We ran GFN1-xTB (tight binding) on SnSi4Ge5 [I-4] (-1% uniaxial strain along [001]) and found that its average volume per atom is 23.8 Å³ per atom.
When CoCu [P-3m1] is calculated with revPBE, the theoretical energy band gap is 0.00 eV.
When MoCoGe [P-62m, #189] is calculated with LDA (remark: doubtful: it includes the strain energy of another functional's geometry), the formation enthalpy is -0.19 eV/atom.
When cubic perovskite SrSnO3 (uniaxial strain ∥ [001]: +2%) is calculated with rigid-ion Morse (force field), the average volume per atom is 13.6 Å³ per atom. Experimentally, unstrained SrSnO3 (Pnma) has a volume of 13.07 Å³/atom (diffraction).
When ordered Hf0.25Zr0.25Ti0.5O2 [P-4m2, #115] (-2.4% biaxial strain parallel to (110)) is calculated with AM05, the average volume per atom is 12.5 Å³ per atom.
We ran GFN1-xTB (tight binding) on Ga5AlN6 [P3m1, #156] (-1.5% biaxial strain in (0001), no Poisson relaxation) and found that its total energy per atom referenced to zero strain is 4.469 meV atom⁻¹ and its average of the two in-plane principal stresses (tension taken as positive) is -3.846 GPa.
We ran LDA on γ-TiAl [P4/mmm] and found that its average volume per atom is 15.2 Å³ per atom.
We ran PBEsol on fluorite-type SrCl2 and found that its average volume per atom is 27.6 Å³ per atom. Experiment gives SrCl2 (Fm-3m) a volume of 28.30 Å³/atom (diffraction).
When sinoite (Si2N2O) is calculated with HSE06, the theoretical energy band gap is 6.44 eV.
We ran B3LYP on ZnGeN2 [P3m1, #156] (uniaxial strain ∥ [11-20]: +0.8%) and found that its theoretical smallest direct gap is 0.690 eV. When unstrained ZnGeN2 (Pna21) is measured, the band gap is 3.2 eV (powder, diffuse reflectance at room temperature).
We ran r2SCAN on Hf4CrN5 [I4/m, #87] and found that its density of electronic states g(E) within roughly 0.2 eV on either side of the Fermi level is 0.327 states/eV per atom, its spin polarization ratio near the Fermi energy is 22.43 % and its maximum site-projected spin moment is 3.032 μB.
We ran GFN1-xTB (tight binding) on AgCuCl2 [P3m1, #156] (+3.6% biaxial strain in (0001), no Poisson relaxation) and found that its total energy per atom referenced to zero strain is 17.03 meV atom⁻¹ and its average of the two in-plane principal stresses (tension taken as positive) is 3.008 GPa.
We ran PBEsol on 33R-SiC (uniaxial strain ∥ [0001]: -0.8%) and found that its hole effective mass (harmonic mean over directions) is 0.634 m_e, its total energy per atom referenced to zero strain is 1.111 meV atom⁻¹ and its uniaxial stress (+ tensile, − compressive) is -4.326 GPa. In the lab, unstrained SiC (alpha, wurtzite, P63mc) shows a hole mass of 1 m_e (300 K).
We ran SevenNet-0 (machine-learned potential) on monoclinic ZrO2 (remark: without LO-TO splitting) and found that its highest-frequency Γ mode without LO–TO splitting is 689 cm-1. Measurements on ZrO2 (P21/c) find a highest zone-centre phonon of 753 cm⁻¹ (monoclinic, powder, Raman spectroscopy).
We ran PBE on YScInN3 [Imm2] (remark: doubtful: it includes the strain energy of another functional's geometry) and found that its formation enthalpy is -1.26 eV/atom.
We ran r2SCAN on InCoAu2Sn2 [Immm, #71] (remark: doubtful: it relaxed to a cell whose proportions differ from the given one's by over 8%) and found that its theoretical energy band gap is 0.00 eV.
We ran PBE on a 2D form of ordered Sn0.5Ge0.5Se (uniaxial Δa/a0 = +2% at fixed transverse dimensions, with a the shortest lattice vector) and found that its ⟨dNN⟩ is 2.625 Å, its thickness between the outermost atoms is 2.681 Å, its shortest Ge nearest-neighbour distance is 2.542 Å and its maximum first-shell bond length around germanium is 2.707 Å.
We ran RPBE on TiO2 [Fd-3m, #227] (-2.25% biaxial strain parallel to (110)) (remark: doubtful) and found that its hole effective mass (harmonic mean over directions) is 1.366 m_e. As measured, unstrained TiO2 (anatase, I41/amd) has a hole mass of 0.8 m_e (298 K).
When PdNi3Ge2Si2 [Pm] (+2% biaxial strain in the (001) plane) is calculated with PBE, the a-axis length is 5.681 Å, the b-axis lattice constant is 3.390 Å, the length of lattice vector c is 5.780 Å, the ρ_calc is 7.218 g/cc, the ⟨dNN⟩ is 2.375 Å and the shortest Si nearest-neighbour distance is 2.320 Å.
We ran rev-vdW-DF2 on Ga5AlAs6 [P3m1] and found that its formation enthalpy is -0.34 eV/atom.
When ordered Ge0.25Si0.75 [R3m, #160] (+2% biaxial strain parallel to (0001)) is calculated with PBEsol, the average of the two in-plane principal stresses (tension taken as positive) is 3.827 GPa.
When ordered Cd0.8Zn0.2Te [Imm2, #44] (-3% biaxial strain parallel to (001)) is calculated with PBE, the total energy per atom referenced to zero strain is 8.994 meV atom⁻¹ and the average of the two in-plane principal stresses (tension taken as positive) is -1.383 GPa.
We ran MACE-MPA-0+D3(BJ) (machine-learned potential) on CaMgOS [R3m, #160] (remark: doubtful: the cell's symmetry or starting geometry may have kept it from a lower structure) and found that its average volume per atom is 15.3 Å³ per atom.
When Hf2S3Te [P3m1] is calculated with optB88-vdW, the density of electronic states g(E) within roughly 0.2 eV on either side of the Fermi level is 0.178 states/eV per atom.
When CuTaS3 [Pnma, #62] (uniaxial strain ∥ [001]: -2.25%) is calculated with PBEsol, the a-axis length is 9.482 Å, the b-axis lattice constant is 3.472 Å, the length of lattice vector c is 11.43 Å, the ρ_calc is 6.016 g/cc, the ⟨dNN⟩ is 2.263 Å and the shortest S nearest-neighbour distance is 2.247 Å. Experimentally, CuTaS3 (Pnma) has a = 9.49, b = 3.53, c = 11.82 Å (diffraction, on the paper's own axes).
We ran r2SCAN+D3(BJ) on In2SbBi [P4mm, #99] (under 6 GPa) (remark: without LO-TO splitting) and found that its highest-frequency Γ mode without LO–TO splitting is 158 cm-1.
When CsSnI2Br perovskite [P4/mmm, #123] (uniaxial strain ∥ [100]: +2%) is calculated with PBEsol, the uniaxial stress (+ tensile, − compressive) is 0.813 GPa.
When ZnIn2S4 [Fd-3m] (on the lattice of NiIn2S4) is calculated with PBEsol, the shear modulus (VRH average) is 30.42 GPa, the Young's modulus (Voigt–Reuss–Hill average) is 82.99 GPa, the c11 is 124.5 GPa, the c12 is 90.57 GPa and the c44 is 44.94 GPa.
We ran LDA on Pt2MnSe3 [P-3m1] and found that its ρ_calc is 10.20 g/cc, its ⟨dNN⟩ is 2.487 Å, its a-axis length is 7.504 Å, its length of lattice vector c is 4.554 Å and its mean distance d_avg of the 6 nearest atoms from the Mn site is 2.681 Å.
When Rb3Bi [Fm-3m, #225] (under 2 GPa) is calculated with PBE, the theoretical energy band gap is 0.30 eV.
We ran PET-MAD-S 1.6 (machine-learned potential) on Ag5Ti2F13 [C2/m, #12] (remark: without LO-TO splitting) and found that its highest-frequency Γ mode without LO–TO splitting is 544 cm-1.
We ran PBE on Be2TaVC2 [P-6m2, #187] and found that its density of electronic states g(E) within roughly 0.2 eV on either side of the Fermi level is 0.492 states/eV per atom.